DFT results

- orthorhombic TiSnSe3 (Pnma): r2SCAN+rVV10 volume 24.6 A^3/atom
- orthorhombic ScNi4Al (Cmmm): r2SCAN meta-GGA mass density 6.53 g/cm^3, cohesive energy (E_coh) 4.84 eV/atom, density of states at the Fermi level 0.51 per eV per atom
- Ca2SiN2 (P42/mbc), (001) surface: r2SCAN meta-GGA E_vac − E_VBM 2.85 eV
- AgCuCdSiS4 (I-4): HSE06 hybrid DFT theoretical minimum direct energy gap 2.15 eV, theoretical band-gap energy (incl. SOC) 2.13 eV, mass density 4.38 g/cm^3, E_compound − E_competing phases 13 meV/atom
- wurtzite-derived Mg2PN3, start: r²SCAN: G0W0 from r2SCAN min. Eg^dir (G0W0, r2SCAN start) 6.60 eV, minimum direct gap minus fundamental gap from G0W0 on top of r2SCAN 0.77 eV
- orthorhombic Li2Pd5Si(001) surface (Cmcm), slab: large: the study of adsorption in BEEF-vdW (on RPBE's structures) σ_BEEF-vdW(ΔE_ads(H)) 0.13 eV, σ_BEEF-vdW(ΔE_ads(S)) 0.21 eV, σ_BEEF-vdW(ΔE_ads(H) − ΔE_ads(S)) 0.13 eV
- monoclinic RbScSnO4 (Pm): r2SCAN meta-GGA net magnetic moment μ 0.00 μB/atom
- monoclinic MnIn8Si7O28 (Cm): B3LYP (remark: the magnetic order is undecided) net magnetic moment μ 0.07 μB/atom
- tetragonal GdTaO4 (I4_1/a): r2SCAN meta-GGA net magnetic moment μ 0.00 μB/atom [lab value: GdTaO4 (C2/c): saturation moment per atom 1.147 μB (powder, saturating magnetisation at 2 K and 9 T)]
- HfF4 (C2/c): r2SCAN meta-GGA energy of the self-trapped hole level above the valence band maximum 4.36 eV, energy gain upon hole self-trapping 1.73 eV
- monoclinic BiB3O6 (C2): r2SCAN+rVV10 electron polaron level depth (E_CBM − ε_pol) 1.71 eV, self-trapping energy EST for electrons 0.50 eV, electron self-trapping energy at a metal or metalloid site 0.50 eV
- Ca2AgSi3 (Fmmm): r2SCAN meta-GGA volume 21.5 A^3/atom [lab value: volume 21.55 Å³/atom (diffraction)]
- GaTaO4 (Pnc2): r2SCAN meta-GGA static εr 23.3
- Hf3Co8In (P3m1): r2SCAN meta-GGA volume 13.7 A^3/atom
- orthorhombic K2Ag2GeSe4 (Fddd): r2SCAN+rVV10 volume 27.2 A^3/atom
- Ba3Dy2O6 (I4/mmm): derived from HSE06, and from the study of self-trapping (r2SCAN, with the carrier's self-interaction removed), with any spin-orbit correction (remark: 4f levels left out) theoretical bandgap with any SOC correction, minus the depth of the hole polaron level 2.69 eV
- orthorhombic Pr2NiZn (Amm2): r2SCAN meta-GGA average vacancy-set energy 0.85 eV
- tetragonal Ti3Rh2Cd3 (P4/mmm): r2SCAN meta-GGA (remark: the magnetic order is undecided) maximum on-site magnetic moment 0.79 μB, Js 0.00 T, magnitude of the spin polarisation P at the Fermi energy 0.00 %, energy change from FM to the most stable non-FM ordering -2 meV per magnetic atom
- Nb4ZnC2 (P63/mmc): r2SCAN meta-GGA net magnetic moment μ 0.00 μB/atom
- tetragonal Sr2MgPt7P3 (I-4m2): r2SCAN meta-GGA E_f -0.98 eV/atom
- CuGa5Se8 (P-42m): r2SCAN+rVV10 mass density 5.29 g/cm^3, E_compound − E_competing phases 0 meV/atom, cohesive energy (E_coh) 3.58 eV/atom
- monoclinic BaBi2O4 (C2/m): HSE06 hybrid DFT theoretical Eg 3.77 eV
- rhombohedral Ti4C3N (R-3m): r2SCAN meta-GGA volume 10.0 A^3/atom
- cubic CoZr6Cl15 (Im-3m): r2SCAN+rVV10 K0 38 GPa